Computed values

Al2CTe (11-20) (#160), 11.0 Å film by r2SCAN+D3(BJ) -> calculated energy gap 0.88 eV
CdTiO3 (#161) by HSE06 -> calculated energy gap 4.10 eV; vs expt.: CdTiO3 (phase not stated): band gap 2.8 eV
rutile TiO2 (0 0 1), 8.9 Å film by PBE -> calculated energy gap 2.51 eV; vs expt.: bulk TiO2 (rutile, P42/mnm): band gap 3.02 eV (direct)
Ge2Sc2Te5 (Cm) by r2SCAN -> calculated energy gap 0.90 eV
cuprite (Cu2O), (1 1 1) face, 5.0 Å film by PBEsol -> calculated energy gap 0.71 eV; vs expt.: bulk Cu2O (cuprite, Pn-3m): band gap 2.17 eV
SnSi (1 0 0) (#51), 10.5 Å film, hydrogen-capped by PBE -> calculated energy gap 0.84 eV
Pt3Au (#221) by WC -> calculated energy gap 0.00 eV
SrCu2Sb2 (P4/nmm), (100) surface, 11.5 Å film by r2SCAN -> calculated energy gap 0.00 eV; vs expt.: bulk SrCu2Sb2 (P4/nmm): band gap 0 eV (a metal, no gap)
anti-PbCl2-type Cs2Se (0 0 1), 5.3 Å film by r2SCAN -> calculated energy gap 1.66 eV
BiSbSTe2 (#160), 2D form, 2 layers by PBE0@PBE -> calculated energy gap 1.24 eV
Sr2PdO3 (Immm) by HSE06@PBE -> calculated energy gap 1.94 eV
InBNSb (R3m), (11-20) surface, 5.4 Å film by PBEsol -> calculated energy gap 0.00 eV
W2Se3S (#8), 2D form, 1 layer by PBE+D3(BJ) -> calculated energy gap 1.67 eV
HfCl4 (#13) by r2SCAN+rVV10 -> calculated energy gap 4.31 eV
SnSiO4 (Pmn21), (100) surface, 5.9 Å film by PBEsol -> calculated energy gap 1.39 eV
B1 ScN (0 0 1), 17.9 Å film by PBEsol -> calculated energy gap 0.00 eV; vs expt.: bulk ScN (Fm-3m): band gap 0.9 eV
cubic CdF2 (1 1 1), 19.0 Å film by HSE06@PBE -> calculated energy gap 4.99 eV; vs expt.: bulk CdF2 (cubic fluorite, Fm-3m): band gap 8.0 eV
HgZnTe2 (11-20) (#160), 4.4 Å film by HSEsol -> calculated energy gap 2.40 eV
WMoO6 (#38) by rVV10 -> calculated energy gap 0.16 eV
cubic InN (1 1 0), 14.3 Å film by PBE+D3(BJ) -> calculated energy gap 0.32 eV; vs expt.: bulk InN (zincblende, F-43m): band gap 0.61 eV (direct)
ferroelectric orthorhombic HfO2 (1 0 0), 10.4 Å film by HSE06@PBE -> calculated energy gap 5.99 eV; vs expt.: bulk HfO2 (monoclinic, P21/c): band gap 5.8 eV
La2Hf2O7 pyrochlore by PW91 -> calculated energy gap 4.27 eV; vs expt.: La2Hf2O7 (Fd-3m): band gap 5.6 eV (film, photoconductivity)
Zn3S2Se (0 1 0) (#44), 11.6 Å film by HSE06@PBE -> calculated energy gap 3.10 eV
Sc3BSn (#166) by r2SCAN -> calculated energy gap 0.00 eV
Mg4ZnO5 (#71) by LDA -> calculated energy gap 3.49 eV
AlTaO4 (1 0 0) (#12), 17.4 Å film by HSE06@PBE -> calculated energy gap 5.72 eV
Ga3Al2Sb5, film with its surfaces parallel to the (11-20) planes, about 9 Å thick ({110} on the underlying cubic axes), with As for the outermost Sb by HSE06@PBE -> calculated energy gap 1.18 eV
TiAl (P4/nmm) by vdW-DF-cx -> calculated energy gap 0.00 eV; vs expt.: TiAl (P4/mmm): band gap 0 eV (metallic, no gap)
Al6Se5S, sheet by SCAN -> calculated energy gap 2.36 eV
NbSSe, 2D form by HSEsol -> calculated energy gap 0.00 eV
Al4GeO8 (C2/m), (001) surface, 22.7 Å film by PBE0@PBE -> calculated energy gap 4.68 eV
PtAu (10-10) (#166), 4.9 Å film by PBEsol -> calculated energy gap 0.00 eV; vs expt.: bulk Au0.5Pt0.5 (alloy): band gap 0 eV (metallic, no gap)